Calculated properties

PBE+U predicts that V7ZnO12 [P-1] has an a of 6.405 Å, a cell length b of 6.481 Å and a lattice parameter c of 6.514 Å.
RPBE gives orthorhombic NaBF4 (remark: doubtful) a harmonic mean of the directional hole effective masses of 7.588 mₑ.
AM05+U predicts that WHf3O8 [C2/m] (on the lattice of WTi3O8) has a D(E) averaged from about 0.4 eV below to about 0.4 eV above EF of 0.427 states/eV per atom.
PBEsol gives hcp Fe [P6_3/mmc] (remark: without LO-TO splitting) a highest-frequency Γ mode without LO–TO splitting of 341 cm⁻¹.
PBE gives ordered In0.5Ga0.5N [P-4m2] a density ρ of 6.388 g/cc and a mean NN distance of 2.040 Å.
LDA gives Sc2Ge2Se5 [P-3m1] a harmonic mean of the directional hole effective masses of 0.757 mₑ.
r2SCAN gives RuSn2 [P4_2/mnm] a volume of 23.9 Å³ per atom. Experiment gives RuSn2 (I4/mcm) a volume of 19.37 Å³/atom (diffraction).
MEAM (force field) predicts that Mn3Fe4Co [C2/m] (+2% strain applied along the [100] axis) has a volume of 11.9 Å³ per atom.
PBE predicts that Mn4Co4PbSi3 [Pm] has a volume of 13.2 Å³ per atom.
r2SCAN gives Al3NPSb [Cm] (+1.5% strain applied along the [100] axis) an a of 12.76 Å, a cell length b of 3.678 Å, a lattice parameter c of 5.260 Å, a density ρ of 3.674 g/cc, a mean NN distance of 2.123 Å and a minimum first-shell coordination distance d_min of P of 2.351 Å.
PET-OMAD-S (machine-learned potential) predicts that delafossite CuTaN2 [R-3m] (-3% uniaxial strain along [1-100], other dimensions held) has a strain energy per atom of 11.82 meV atom⁻¹ and an applied uniaxial stress (σ > 0 for tension) of -10.62 GPa.
PBEsol gives a two-dimensional crystal of WReS4 (+0.5% equibiaxial in-plane strain) a work function of 4.36 eV.
PBE+D3(BJ) gives ordered SnS0.75Se1.25 [Cm] (biaxial ε∥ = -2%, (100) plane) a maximum first-shell Sn–neighbour separation r_max of 2.704 Å and an εzz (z normal to the (100) plane) of 1.932 %.
PBE+rVV10L gives Ag2GeO3 [Pmmn] (remark: doubtful: it includes the strain energy of another functional's geometry) a ΔHf of -0.83 eV per atom.
optB86b-vdW gives Pb2F2ClBr [P4mm] (-1.5% uniaxial strain along [100]) a calculated smallest valence-to-conduction band gap at the same k-point of 2.977 eV.
revPBE gives HgCdSSe [Pmm2] a bulk modulus of 45 GPa.
PBEsol gives zincblende GaN [F-43m] (+1.5% strain applied along the [111] axis) (remark: without LO-TO splitting) a highest-frequency Γ mode without LO–TO splitting of 531 cm⁻¹. In the lab, unstrained GaN (F-43m) shows a highest zone-centre phonon of 552 cm⁻¹.
LDA gives Al3AsSb2 [P3m1] (biaxial ε∥ = +1.5%, (11-20) plane) a strain energy per atom of 4.689 meV atom⁻¹ and a mean biaxial stress (tension positive) of 1.871 GPa.
LAK gives BiTaO4 [Cmmm] (remark: doubtful: it includes the strain energy of another functional's geometry) a ΔHf of -2.34 eV per atom.
PBEsol predicts that bcc W has a volume of 15.7 Å³ per atom. Experimentally, it has a volume of 15.85 Å³/atom (diffraction).
PBEsol gives FeTeSe [Pmn2_1] a bulk modulus of 122 GPa.
PBE+SOC gives ceria (CeO2) a calculated smallest valence-to-conduction band gap at the same k-point of 1.946 eV. When CeO2 (Fm-3m) is measured, the smallest direct gap is 3.27 eV (cubic fluorite, powder, UV-vis absorption).
PBE+D3(BJ) gives rock-salt SnP [Fm-3m] (+4.5% uniaxial strain along [001], other dimensions held) (remark: without LO-TO splitting) a highest-frequency Γ mode without LO–TO splitting of 152 cm⁻¹.
rSCAN gives AlBN2 [P-6m2] a calculated Eg of 2.75 eV.
PBE+D3(BJ) gives As [Cmce] (-1.5% strain applied along the [001] axis) an a of 3.771 Å, a cell length b of 10.82 Å, a lattice parameter c of 4.215 Å, a density ρ of 5.787 g/cc, a mean NN distance of 2.487 Å and a minimum first-shell coordination distance d_min of As of 2.487 Å. In the lab, As (orthorhombic black-phosphorus type, Cmce) shows a = 3.64, b = 11.09, c = 4.46 Å (X-ray diffraction, on the paper's own axes). In the lab, unstrained As (arsenolamprite (orthorhombic, black phosphorus type), Cmce) shows a density of 5.577 g/cm³ (calculated from X-ray cell, natural mineral).
PET-OMat-S (machine-learned potential) gives SnSi2Ge3 [C222] a volume of 24.3 Å³ per atom.
PET-OMat-S (machine-learned potential) gives GaAl5P3As3 [P3m1] (biaxial ε∥ = +2%, (0001) plane) a strain energy per atom of 8.767 meV atom⁻¹ and a mean biaxial stress (tension positive) of 3.082 GPa.
PBEsol gives rocksalt CaTe [Fm-3m] (+2% [001] uniaxial strain, lateral dimensions fixed) a frequency of the lowest Γ-point optical mode (negative values denote imaginary frequencies) of 138.6 cm⁻¹.
rSCAN predicts that ordered Ga0.5Al0.5Sb [P3m1] (remark: doubtful: it includes the strain energy of another functional's geometry) has a relative total energy (Cm phase taken as zero) of 1.16 meV atom⁻¹.
PBE gives Ta2TiRuO8 [P2/m] a volume of 11.5 Å³ per atom.
GW (G0W0@PBE) predicts that SiO2 [I4_1/amd] has a calculated Eg of 8.97 eV. Measurements on SiO2 (hexagonal, P3121) find a band gap of 8.9 eV (direct).
rigid-ion Morse (force field) gives MgZnO2 [Cm] a volume of 11.8 Å³ per atom.